orthorhombic Cu3Br2Cl (No. 44)
functional: r²SCAN+rVV10
calculated electronic band gap: 0.9 eV

orthorhombic GaOCl (No. 59)
functional: r²SCAN+rVV10
largest principal effective mass of holes: 7.01 m_0
splitting between the top two valence bands at the VBM: 0.17 eV
minimum interband spacing to the next-higher band over near-edge electron states: 1.40 eV
minimum splitting between the top two valence bands near the VBM: 0.00 eV

cubic PtBe5 (111) (No. 216)
functional: r²SCAN+rVV10
remark: may be polar
surface energy: 2.5 J/m2

monoclinic W2As3 (100) (No. 12)
functional: RPBE
H adsorption energy (RPBE): 0.21 eV
S adsorption energy (RPBE): -0.24 eV
DFT-RPBE ΔΔE_ads(H − S): 0.45 eV

Er5Pt4 (R-3m)
functional: r2SCAN
formation energy from the elements: -1.3 eV per atom

tetragonal ZrNi2Si2 (No. 139)
functional: r2SCAN
mean atomic volume: 14 Å3/atom
lab value: volume 13.61 Å³/atom (diffraction)

SnMo6Se8 (R-3)
functional: r2SCAN
net magnetic moment μ: 0.0 μB per atom

C49 HfSi2 (001) (No. 63)
functional: PBE
vacuum work function: 4.3 eV
lab value: HfSi2 (Cmcm): work function 4.51 eV (298 K)

orthorhombic YBiO2Br2 (No. 51)
functional: PBEsol
mean atomic volume: 21 Å3/atom

TiCl2F2 (I4/mmm)
functional: r²SCAN+rVV10
net magnetic moment μ: 0.0 μB per atom

BiOF (Fddd)
functional: PBEsol
formation energy from the elements: -1.8 eV per atom

tetragonal RaRh2Ge2 (No. 139)
functional: r2SCAN
calculated electronic band gap: 0.0 eV

AlAs (thickness 1.15 um, dopant conc. 1E+15 cm-3)
functional: VASP (PBE)
BV: 47.4 V
electron ionization threshold energy: 2.98 eV
electric field for a hole ionisation coefficient of 10⁴ cm⁻¹: 0.482 MV/cm

⅓ Cl + ⅓ H + ⅓ SiH3 on Si(111) at −2% strain
functional: PBEsol
energy change upon grafting: -0.270 eV per site

rutile NiF2 (P42/mnm)
functional: r2SCAN
mass density: 4.84 g/cm³
E_hull (compound itself excluded from the hull): -521 meV atom⁻¹
E_coh: 4.39 eV per atom
lab value: density 4.72 g/cm³ (pycnometry in benzene), cohesive energy 4.26 eV per atom (heats of formation)

orthorhombic YI3 (No. 63)
functional: optB86b-vdW
mass density: 5.46 g/cm³
lab value: YI3 (trigonal, R-3): density 4.62 g/cm³